Computed values

Formula; Space group; System; Theory; Remark; Result; expt.
Ca₂Mg₃Y; P4/mmm, tetragonal; Zn_{Mg} (14-fold site), 1 in 12; HSE06 hybrid DFT; -; substitution energy E_sub -0.29 eV; -
alpha-PbO2-type GeO2; Pbcn; Te substituting for Ge, 1 in 8; DD-r2SCANH; -; "computed width of the largest electronic gap close to EF 3.297 eV; computed gap between the highest occupied and lowest unoccupied levels 3.297 eV"; undoped GeO2 (rutile, P42/mnm): band gap 4.68 eV (10 K, optical absorption)
Sr₃TiRuO₇; I4mm, tetragonal; neutral V_{Sr} (site 1 of 3), 48-atom cell, from the pure elements; r2SCAN meta-GGA; doubtful; defect formation energy 5.77 eV; -
MnFeGe; Pmmn; (010) surface, 7.5 Å film; HSE12s; -; computed bandgap energy 0.00 eV; -
Ruddlesden–Popper Sr₃Ti₂O₇; I4/mmm, tetragonal; Hf_{Sr} (9-fold site), 16.7% Hf; DFT (PBEsol); doubtful: the moment doesn't fit the electron count, so bands are partly filled on this k-mesh; "computed width of the largest electronic gap close to EF 2.491 eV; computed gap between the highest occupied and lowest unoccupied levels 0.000 eV"; undoped Sr3Ti2O7 (I4/mmm): band gap 3.14 eV (powder, UV-visible diffuse reflectance)
Pd₃NiZn₂; Cmmm, orthorhombic; (010) slab, 19.0 Å film; DFT (PBEsol); -; "average distance from each atom to its closest neighbor 2.553 angstrom; distance between the top and bottom atomic planes of the slab 17.12 angstrom; minimum interatomic distance 2.536 angstrom"; -
InPO₄; I4₁/amd, tetragonal; neutral V_{P}, 36-atom cell; DFT-LDA; -; "total spin moment ms of the cell 1 μB; largest on-site spin moment 0.570 μB"; -
PtPd3As; C2/m; -; r2SCAN meta-GGA; -; average nearest-neighbor distance around As (CN = 8) 2.488 angstrom; -
V2CGe; P63/mmc; (11-20) surface, 7.4 Å film; r2SCAN+D3(BJ)-ATM; -; γ_surf 2.81 J/m2; -
GdScGe; I4/mmm, tetragonal; -; MS0; -; net magnetization 2.66 Bohr magnetons per atom; net moment 2.37 μB/atom (from the magnetisation at 70 kOe)
Tl2Se3; C2/c; (010) surface, 12.6 Å film; HSE06 hybrid DFT; -; EA 3.67 eV; -
CsRbBr₂F₂; Cmcm, orthorhombic; -; DFT-LDA; doubtful; hole effective mass (harmonic mean over directions) 2.024 mₑ; -
Y₃PtPd₂Sn₃; P6̄2m, hexagonal; (101̄0) slab, 6.4 Å film; HSE06 hybrid DFT; doubtful: it includes the strain energy of another functional's geometry; γ_surf 1.33 J/m2; -
cubic CdO₂; Pa3̄, cubic; neutral Liᵢ, 24-atom cell, Cd-rich; MS1; doubtful: it includes the strain energy of another functional's geometry; defect formation energy -0.76 eV; -
ScMnFeB₂; I4̄m2, tetragonal; -; r2SCAN meta-GGA; doubtful: it includes the strain energy of another functional's geometry; E_form -0.46 eV/atom; -
Al2PAs; P-6m2; Si substituting for As, 1 in 9; PET-OMat-S (machine-learned potential); -; substitution energy E_sub 1.21 eV; -
In₄Al₄As₃Sb₅; Cm, monoclinic; neutral V_{Al} (next to 2 As and 2 Sb), 32-atom cell; r2SCAN meta-GGA; -; "computed width of the largest electronic gap close to EF 0.590 eV; computed gap between the highest occupied and lowest unoccupied levels 0.000 eV"; -
Ti₄CdCu; Pmmn, orthorhombic; -; PET-OMat-S (machine-learned potential); -; atomic volume 17.0 Å³ per atom; -
Ta2MoCo9; P-3m1; -; HSE06 hybrid DFT; -; electronic density of states near the Fermi level (within about 0.4 eV) 0.490 states/eV per atom; -
IrPtSn₄; P4/mmm, tetragonal; -; v2-sregTM; doubtful; electronic density of states near the Fermi level (within about 0.4 eV) 0.299 states/eV per atom; -
α-SrSiO₃; C2/c, monoclinic; -; DFT (PBEsol); -; "computed width of the largest electronic gap close to EF 4.661 eV; computed gap between the highest occupied and lowest unoccupied levels 4.661 eV"; -
PdNb2S6; C2/m; Te substituting for S (site 2 of 3), 1 in 18; r2SCAN+D3(BJ); -; "a-axis length 12.05 angstrom; b 3.295 angstrom; unit-cell edge length c 10.18 angstrom; average bond length at the dopant site (3 nearest neighbors) 2.717 angstrom; volumetric strain based on volume per atom 3.586 %"; -
Rb2ReI6; Fm-3m; (111) surface, 13.0 Å film; HSE12; not the ground state; EA 3.75 eV; -
YS₂; C2/m, monoclinic; (010) slab, 6.4 Å film; HISS+SOC; -; ionisation energy 5.51 eV; -
CaNiSb₂; P4/nmm, tetragonal; (100) slab, 8.6 Å film; DFT-LDA; doubtful; electronic density of states near the Fermi level (within about 0.2 eV) 0.410 states/eV per atom; -
CuBiO₂; C2/m, monoclinic; (010) slab, 5.4 Å film; HSE06 hybrid DFT; -; EA 3.02 eV; -
InSnBi; P3m1; (11-20) surface, 5.1 Å film; r2SCAN+SOC; doubtful: it includes the strain energy of another functional's geometry; γ_surf 0.24 J/m2; -
Ca₆MgGa; C2/m, monoclinic; Zn_{Ga}, 1 in 4; HSE06 hybrid DFT; -; substitution energy E_sub 0.66 eV; -
Ti₂TaNb₈; -; slab model of the (001) surface, about 12 Å thick (on the ordered crystal's own axes), with Zr for the outermost Nb; HSE06 hybrid DFT; -; computed bandgap energy 0.00 eV; -
YNi4As2; P42/mnm; neutral Ni-on-As antisite, 28-atom cell; r2SCAN meta-GGA; -; electronic density of states near the Fermi level (within about 0.4 eV) 0.819 states/eV per atom; -
CdZn₃S₃Te; Cm, monoclinic; -; HSE06 hybrid DFT; -; "computed width of the largest electronic gap close to EF 1.207 eV; computed gap between the highest occupied and lowest unoccupied levels 1.207 eV"; -
BeCdZn₂S₄; Cm, monoclinic; neutral V_{S} (site 5 of 8), 32-atom cell; DD-r2SCANH; -; "computed width of the largest electronic gap close to EF 2.971 eV; computed gap between the highest occupied and lowest unoccupied levels 2.971 eV"; -